Calculated properties

With DFT-HSE06, we obtain for Zr3N2 in R-3m (on the lattice of Ti3N2) a density of states N(E) averaged over approximately EF ± 0.2 eV of 0.239 states/eV per atom.
With EAM (force field), we obtain for Co3 Ni2 in I4/mmm a single-crystal elastic constant C11 of 153.1 GPa, a single-crystal elastic constant C12 of 180.2 GPa, a single-crystal elastic constant C13 of 157.4 GPa, a single-crystal elastic constant C33 of 189.7 GPa and a single-crystal elastic constant C44 of 113.0 GPa.
With r2SCAN+D3(BJ), we obtain for calcium scandium oxide (CaSc2O4) in Cmcm a formation energy from the elements of -3.7 eV atom⁻¹.
Calculations on Be1 S2 Se2 Zn3 in Cmm2 (-1% (001) biaxial strain) with DFT-PBEsol yield a static relative permittivity of 9.
With DFT-r2SCAN, we obtain for Ru1 Si1 Y2 in P4/mmm (cell parameters taken from Y2RuAl) a resistivity–mean free path product in the basal plane of 16.13 10⁻¹⁶ Ω m² and a product of resistivity and electron mean free path along the c direction of 11.71 10⁻¹⁶ Ω m².
With DFT-r2SCAN, we obtain for Ba1 Ni3 in R-3m an atomic volume of 19 Å3/atom.
Experiment gives MgWO4 (P2/c) a band gap of 4.06 eV (wolframite, monoclinic). With DFT-HSE06, we obtain for wolframite-type magnesium wolframate a calculated Eg (direct) of 4.933 eV.
Measurements on RuO2 (P42/mnm) find a formation enthalpy of -305.1 kJ/mol (298 K, Kubaschewski thermochemical tables). With DFT (LDA), we obtain for rutile ruthenium oxide a formation energy from the elements of -1.5 eV atom⁻¹.